Task: estimate the PET-OMat-S (machine-learned potential) result for Na2AgAuSe2 (P-6m2).
Answer: energy of formation -0.57 eV per atom

Q: What does PET-OMat-S (machine-learned potential) give for intermetallic Ba4MgIn3 (R-3m)?
A: The bulk modulus is 22 GPa.

Q: What does r2SCAN+rVV10 give for intermetallic Sc4AuNi2Zn (R-3m)?
A: The density of states within about 0.2 eV of the Fermi level is 0.702 states/eV per atom.

Q: What does MACE-MPA-0 (machine-learned potential) give for the sodium indium arsenide NaInAs (C2/m)?
A: The volume is 28.0 Å³ per atom.

Task: estimate the r²SCAN result for Ni4Au2Ag3 (C2/m) (on the lattice of Pd4Au2Ag3).
Answer: theoretical band gap 0.00 eV

Q: What does HSE12 give for MgCd4S3Se2 (R3m)?
A: The theoretical band gap is 2.04 eV.

Q: What does HSE12s give for CTe2 (Pbcn)?
A: The theoretical band gap is 1.48 eV.

Experimentally, SiC (R3m) has a volume of 10.36 Å³/atom (diffraction).
Task: estimate the GFN1-xTB (tight binding) result for 4H-SiC.
Answer: volume 11.3 Å³ per atom